Task: estimate the r²SCAN result for TiAl3 (space group P4/mmm).
Answer: cell length a 2.782 angstrom, cell length c 8.341 angstrom, density 3.313 g/cm³ and average nearest-neighbor distance ⟨dNN⟩ 2.782 angstrom
As measured, TiAl3 (I4/mmm) has a density of 3.4 g/cm³.

Q: What does HSE06 give for CuNbO3 (space group C2/m)?
A: The cell length a is 9.561 angstrom, the b lattice parameter is 8.549 angstrom, the cell length c is 6.877 angstrom, the density is 4.835 g/cm³, the average nearest-neighbor distance ⟨dNN⟩ is 1.839 angstrom and the cell angle beta (conventional cell) is 88.11 deg.
Measurements on it find a = 9.499, b = 8.439, c = 6.768 Å (powder X-ray diffraction, on the paper's own axes).

Task: estimate the PBEsol result for Cs2YbCl4 (space group I4/mmm) (+0.75% biaxial strain in the (001) plane) (remark: doubtful).
Answer: cell length a 5.307 angstrom, shortest center-to-vertex distance in the Cl coordination polyhedron 2.653 angstrom and maximum distance from Cl to its first-shell neighbors 2.660 angstrom

Task: estimate the r²SCAN result for Ga₅N₄As (space group Imm2, orthorhombic).
Answer: cell length a 3.331 angstrom, b lattice parameter 16.87 angstrom, cell length c 4.682 angstrom, density 6.053 g/cm³ and average nearest-neighbor distance ⟨dNN⟩ 2.000 angstrom

Task: estimate the HSE06 result for BaZnO2 (space group P3121).
Answer: cell length a 5.887 angstrom, cell length c 6.727 angstrom, density 5.791 g/cm³ and average nearest-neighbor distance ⟨dNN⟩ 2.110 angstrom
When it is measured, a = 5.927, c = 6.707 Å (diffraction).

Q: What does r²SCAN give for Zr₂Au (space group C2/m, monoclinic)?
A: The cell length a is 11.85 angstrom, the b lattice parameter is 3.272 angstrom, the cell length c is 6.724 angstrom, the density is 9.985 g/cm³, the average nearest-neighbor distance ⟨dNN⟩ is 2.913 angstrom and the cell angle beta (conventional cell) is 104.6 deg.

Q: What does r²SCAN give for AlSn₃Cu₂ (space group Fmm2, orthorhombic) (-2.4% [010] uniaxial strain)?
A: The cell length a is 5.409 angstrom, the b lattice parameter is 9.030 angstrom, the cell length c is 9.308 angstrom, the density is 7.454 g/cm³, the average nearest-neighbor distance ⟨dNN⟩ is 2.740 angstrom and the shortest center-to-vertex distance in the Sn coordination polyhedron is 2.759 angstrom.

Task: estimate the r²SCAN result for ScInTe₂ (space group Cm, monoclinic).
Answer: cell length a 7.269 angstrom, b lattice parameter 4.196 angstrom, cell length c 8.519 angstrom, density 5.532 g/cm³, average nearest-neighbor distance ⟨dNN⟩ 3.062 angstrom and average distance between Sc and its 6 nearest neighbours 2.948 angstrom

Task: estimate the r²SCAN result for InGa₂BSb₃P (space group Cm, monoclinic) ((010)-plane biaxial strain: -1%).
Answer: cell length a 13.74 angstrom, b lattice parameter 4.146 angstrom, cell length c 7.122 angstrom, density 5.487 g/cm³, average nearest-neighbor distance ⟨dNN⟩ 2.363 angstrom and shortest center-to-vertex distance in the In coordination polyhedron 2.519 angstrom

Task: estimate the HSE06 result for Tl2SiSe3 (space group P-1).
Answer: cell length a 7.115 angstrom, b lattice parameter 7.097 angstrom, cell length c 8.842 angstrom, density 5.934 g/cm³, average nearest-neighbor distance ⟨dNN⟩ 2.548 angstrom and shortest center-to-vertex distance in the Si coordination polyhedron 2.233 angstrom
In experiments on Tl2SiSe3 (P-1), a = 6.875, b = 6.866, c = 8.731 Å (X-ray diffraction, on the paper's own axes) and the density is 6.49 g/cm³ (triclinic, X-ray density).

Q: What does r²SCAN give for RuNi₂Cu (space group P6̄m2, hexagonal) (-0.75% [11̄00] uniaxial strain)?
A: The cell length a is 2.564 angstrom, the cell length c is 8.117 angstrom, the density is 10.08 g/cm³, the average nearest-neighbor distance ⟨dNN⟩ is 2.509 angstrom, the shortest center-to-vertex distance in the Ru coordination polyhedron is 2.521 angstrom and the maximum distance from Ru to its first-shell neighbors is 2.585 angstrom.

Task: estimate the HSE06 result for Ge3Si7 (space group Imm2) (+1% uniaxial strain along [010]).
Answer: cell length a 3.891 angstrom, b lattice parameter 3.934 angstrom, cell length c 27.44 angstrom, density 3.277 g/cm³, average nearest-neighbor distance ⟨dNN⟩ 2.379 angstrom and shortest center-to-vertex distance in the Ge coordination polyhedron 2.396 angstrom

Task: estimate the r²SCAN result for WRh₂Cu (space group Fmmm, orthorhombic).
Answer: cell length a 5.490 angstrom, b lattice parameter 5.491 angstrom, cell length c 7.237 angstrom, density 13.80 g/cm³, average nearest-neighbor distance ⟨dNN⟩ 2.654 angstrom and average distance between W and its 12 nearest neighbours 2.684 angstrom

Task: estimate the r²SCAN result for Zr₃GeO₈ (space group I4̄2m, tetragonal) ((110)-plane biaxial strain: +1%).
Answer: cell length a 5.021 angstrom, cell length c 10.60 angstrom, density 5.897 g/cm³, average nearest-neighbor distance ⟨dNN⟩ 1.947 angstrom, shortest center-to-vertex distance in the Ge coordination polyhedron 1.774 angstrom and maximum distance from Ge to its first-shell neighbors 1.783 angstrom
As measured, unstrained Zr3GeO8 (I-42m) has a = 5.005, c = 10.452 Å (diffraction).

Q: What does r2SCAN+D3(BJ) give for black P (space group Cmce, orthorhombic)?
A: The cell length a is 3.296 angstrom, the b lattice parameter is 10.62 angstrom, the cell length c is 4.443 angstrom, the density is 2.648 g/cm³, the average nearest-neighbor distance ⟨dNN⟩ is 2.208 angstrom and the shortest center-to-vertex distance in the P coordination polyhedron is 2.208 angstrom.
When P (Cmce) is measured, a = 3.314, b = 10.48, c = 4.375 Å (A17 orthorhombic, 300 K, high-pressure powder XRD, on the paper's own axes) and the density is 2.69 g/cm³ (black, orthorhombic, 295 K).

Task: estimate the HSE06 result for Hf₃GeO₈ (space group I4̄2m, tetragonal).
Answer: cell length a 4.984 angstrom, cell length c 10.43 angstrom, density 9.439 g/cm³ and average nearest-neighbor distance ⟨dNN⟩ 1.936 angstrom

Task: estimate the r²SCAN result for GaSe (space group Pnnm, orthorhombic) (remark: doubtful: two programs disagree under PBEsol).
Answer: cell length a 5.896 angstrom and b lattice parameter 9.300 angstrom

Q: What does r²SCAN give for Rh₅Pt (space group Cmmm, orthorhombic)?
A: The cell length a is 3.822 angstrom, the b lattice parameter is 11.47 angstrom, the cell length c is 3.823 angstrom, the density is 14.05 g/cm³ and the average nearest-neighbor distance ⟨dNN⟩ is 2.676 angstrom.

Q: What does HSE06 give for Cu₂Ga₂Se₃S (space group C2, monoclinic) (under an applied pressure of 1 GPa)?
A: The cell length a is 12.20 angstrom, the b lattice parameter is 5.563 angstrom, the cell length c is 5.538 angstrom, the density is 5.289 g/cm³, the average nearest-neighbor distance ⟨dNN⟩ is 2.341 angstrom and the shortest center-to-vertex distance in the S coordination polyhedron is 2.293 angstrom.

Task: estimate the r²SCAN result for Ga₂At₃ (space group I4₁/amd, tetragonal) ((110)-plane biaxial strain: -1.5%).
Answer: cell length a 6.689 angstrom, cell length c 16.67 angstrom, density 6.856 g/cm³, average nearest-neighbor distance ⟨dNN⟩ 3.335 angstrom, shortest center-to-vertex distance in the At coordination polyhedron 3.324 angstrom and maximum distance from At to its first-shell neighbors 3.436 angstrom

Q: What does r²SCAN give for GeNb₂SiSb₂ (space group P4̄m2, tetragonal)?
A: The cell length a is 3.691 angstrom, the cell length c is 8.233 angstrom, the density is 7.848 g/cm³, the average nearest-neighbor distance ⟨dNN⟩ is 2.730 angstrom and the average distance between Si and its 8 nearest neighbours is 2.663 angstrom.

Q: What does HSE06 give for Mg₂Sc₂MoWO₈ (space group C2/m, monoclinic) (under an applied pressure of 5 GPa) (remark: not the ground state)?
A: The cell length a is 10.49 angstrom, the b lattice parameter is 6.266 angstrom, the cell length c is 5.754 angstrom, the density is 5.720 g/cm³, the average nearest-neighbor distance ⟨dNN⟩ is 1.989 angstrom and the shortest center-to-vertex distance in the Mg coordination polyhedron is 1.937 angstrom.

Q: What does PBEsol give for Ga7AlN5As3 (space group P3m1)?
A: The cell length a is 6.961 angstrom, the cell length c is 5.713 angstrom, the density is 5.609 g/cm³, the average nearest-neighbor distance ⟨dNN⟩ is 2.041 angstrom, the shortest center-to-vertex distance in the Al coordination polyhedron is 2.029 angstrom and the maximum distance from Al to its first-shell neighbors is 2.031 angstrom.

Task: estimate the r²SCAN result for Ga₅P₂As₂Sb (space group R3m, rhombohedral) ((101̄0)-plane biaxial strain: +0.5%).
Answer: cell length a 4.008 angstrom, cell length c 49.48 angstrom, density 4.917 g/cm³, average nearest-neighbor distance ⟨dNN⟩ 2.424 angstrom, shortest center-to-vertex distance in the Ga coordination polyhedron 2.358 angstrom and maximum distance from Ga to its first-shell neighbors 2.653 angstrom